DFT results

Within r2SCAN meta-GGA, a neutral vacant Co site (Va_Co) in Ga4ZnNi4Co3 (#164) (Co-rich conditions) is found to have a formation enthalpy of -0.07 eV. The (001) surface of TbCoGe2 (Cmcm) (no spin) was studied in r2SCAN meta-GGA, where its surface energy per unit area equals 1.24 J m-2. Within r2SCAN+rVV10, Ga3InSb3As (#186) is found to have a rigidity modulus of 32 GPa and a tensile modulus of 81 GPa. IrLaSi3 (#107) was studied in r2SCAN meta-GGA, where its volume per atom equals 18.1 Å³ per atom. As measured, it has a volume of 18.04 Å³/atom (diffraction).